Computed values

[HSE06] ScCoP (space group Pnma), neutral V_Co, simulation box of 24 atoms: density of states within about 0.4 eV of the Fermi level = 0.153 states/eV per atom, spin polarisation near the Fermi level = -54.14 %, net spin moment of the cell = 6.85 μB, largest spin moment on one atom = 1.387 μB
[r2SCAN] ordered Mg₀.₂Cd₀.₈O (space group I4/mmm), (110) face, 9.3-Å-thick slab: electron affinity = 4.24 eV
[optB88-vdW] KLa2TaO6 (space group R3), Ti substituting for Ta, 1 in 4 (remark: doubtful: it includes the strain energy of another functional's geometry): substitution energy = 2.22 eV
[HSE06] Ag₂Zn₂TeO₆ (space group C2/m), (010) face, 13.8-Å-thick slab: mean distance to the nearest neighbour = 1.996 Å, distance between the film's outermost nuclei = 12.12 Å, shortest distance between two atoms = 1.896 Å
[LDA] 2H-MoSe2 (space group P63/mmc), Sn substituting for Mo, 1 in 8 (remark: doubtful: it includes the strain energy of another functional's geometry): substitution energy = 4.76 eV
[LDA] Li3NbO4 (space group Pmn21), (110) surface, 8.5 Å film: ionization potential = 6.68 eV
[HSE06] HfGaAl (space group P4/nmm), (100) face, 3.8-Å-thick slab (remark: doubtful): density of states within about 0.2 eV of the Fermi level = 0.649 states/eV per atom
[PBEsol] Fe3Pb2Ge (space group P-6m2): density = 10.46 g/cm³, mean distance to the nearest neighbour = 2.527 Å, lattice constant a = 5.348 Å, lattice constant c = 4.196 Å, mean distance from Ge to its 6 nearest neighbours = 2.522 Å, mean distance from Pb to its 6 nearest neighbours = 2.686 Å
[PBEsol] Zr3SnO8 (space group P-43m): computed band gap = 4.05 eV
[PBEsol] Rh₃Sn (space group Fmmm) (remark: doubtful: it relaxed to a cell whose proportions differ from the given one's by over 8%): bulk modulus = 233 GPa
[HISS+SOC] sulphotsumoite (Bi3Te2S), Al atom occupying a Bi lattice site (next to 3 S), 1 in every 18 substituted: computed widest gap near the Fermi level = 0.238 eV, computed gap between filled and empty levels = 0.238 eV
[r2SCAN] RbTl₂F₇ (space group Cmmm): volume = 16.9 Å³/atom
[r2SCAN] Y₂IrRh (space group P4/mmm), Au_Rh, sublattice concentration 1/8: lattice constant a = 4.880 Å, lattice constant c = 3.376 Å, mean distance from the doped site to its 8 nearest neighbours = 3.013 Å, change in volume per atom = 0.866 %
[rVV10] BiInNi₂O₆ (space group R3), neutral V_In, simulation box of 40 atoms: density of states within about 0.4 eV of the Fermi level = 0.413 states/eV per atom, spin polarisation near the Fermi level = 3.69 %, net spin moment of the cell = 4.915 μB, largest spin moment on one atom = 1.000 μB
[r2SCAN+D4] orthorhombic AgInS₂, (100) face, 7.0-Å-thick slab: computed band gap = 1.59 eV [observed: bulk AgInS2 (Pna21): band gap = 1.98 eV (300 K, polarized electroreflectance)]
[r2SCAN] LaNiCu₂ (space group R3m), (112̄0) face, 4.1-Å-thick slab: mean distance to the nearest neighbour = 2.382 Å, distance between the film's outermost nuclei = 2.234 Å, shortest distance between two atoms = 2.310 Å
[r2SCAN] MgZn₅Se₂Te₄ (space group P3m1), neutral V_Se (site 2 of 2), simulation box of 36 atoms: mean outward shift of the defect site's first shell of neighbours = 0.040 Å, largest shift of a host atom = 0.891 Å
[r2SCAN] B₃NPAs (space group Cm), (010) face, 4.4-Å-thick slab: ionization potential = 5.41 eV
[HISS] triclinic BiTaO₄, Nb_Ta (site 1 of 2), sublattice concentration 1/4: computed widest gap near the Fermi level = 4.731 eV, computed gap between filled and empty levels = 4.731 eV [observed: undoped BiTaO4 (P-1): band gap = 2.77 eV (powder, UV-visible diffuse reflectance)]
[r2SCAN] ordered SrTe₂.₅Se₀.₅ (space group Cmm2): hole mass (harmonic mean over directions) = 1.045 m_e, median energy of the optical transitions = 3.123 eV, energy of mixing from SrTe3 and SrSe3 in the P-421m structure = 31.51 meV/atom
[optB88-vdW+U] Li₂TiF₆ (space group P3̄1m), O_F, 16.7% O substitution: net spin moment of the cell = 1 μB, largest spin moment on one atom = 0.707 μB
[HSE06] Be₂HgZnS₄ (space group Cm), (010) face, 9.2-Å-thick slab: surface energy = 0.22 J/m2
[LDA] MgCdZn₂O₄ (space group I4̄), P_O, sublattice concentration 1/16 (remark: doubtful): net spin moment of the cell = 0.333 μB, largest spin moment on one atom = 0.182 μB
[r2SCAN+SOC] ordered Zr₃In₀.₅Al₀.₅ (space group Pm3̄), neutral V_Al, simulation box of 32 atoms: density of states within about 0.4 eV of the Fermi level = 1.099 states/eV per atom
[HSE06] GeAs₂Te₄ (space group R3̄m), In_Ge, sublattice concentration 1/4 (remark: doubtful: it includes the strain energy of another functional's geometry): substitution energy = -0.34 eV
[r2SCAN+rVV10] Al2SnO5 (space group Cmcm), neutral Al vacancy, 48-atom cell, from the pure elements (remark: doubtful): formation energy = 12.90 eV
[PET-OMat-S (machine-learned potential)] SnSi₂Ge₃ (space group C222₁): formation energy = 0.06 eV/atom
[PBEsol] LiSn₃BiTe₅, (112̄0) thin film, approximately 9 Å thick, indexed in the ordered unit cell, with Ge on the outermost Sn sites: mean distance to the nearest neighbour = 2.819 Å, height between the outermost atoms = 6.790 Å, distance from a replaced site to the nearest atom of the rest of the film = 2.728 Å
[TPSS] MgAg₆Bi (space group P6̄m2), neutral Bi_Ag (site 2 of 2), simulation box of 24 atoms: density of states within about 0.4 eV of the Fermi level = 0.308 states/eV per atom
[r2SCAN] CaZn₃F₈ (space group Cm), neutral V_Zn (site 1 of 3), simulation box of 36 atoms: mean outward shift of the defect site's first shell of neighbours = 0.169 Å, largest shift of a host atom = 0.375 Å
[PBEsol] ScHf₃Al₈ (space group P3m1), neutral Nᵢ, 36-atom supercell, referenced to the pure elements: formation energy = -0.94 eV
[PBEsol] ScAsO4 (space group Cmcm): hole mass (harmonic mean over directions) = 2.531 m_e, shear modulus (Hill average) = 47.45 GPa, Young's modulus (Hill average) = 119.2 GPa, highest zone-centre vibration of the computed cell = 898.0 cm⁻¹, Poisson's ratio (Hill average) = 0.256, longitudinal speed of sound in a polycrystal = 6.030 km/s